Simulation summary

cubic Li3SbS4 in No. 215, under biaxial strain of +1% in the (001) plane | DFT-PBEsol (remark: doubtful) | low-frequency dielectric constant 7.1
Al2SSe2 in C2/m | rev-vdW-DF2 (remark: doubtful: two programs disagree under rev-vdW-DF2) | conduction-band effective mass 0.49 mₑ
rhombohedral Ba3La4O9 in No. 146 | DFT-PBEsol | low-frequency dielectric constant 30.3
ReB2-type RuB2 | r²SCAN+SOC | volume per atom 8.9 Å^3/atom [expt.: RuB2 (Pmmn): volume 8.97 Å³/atom (diffraction)]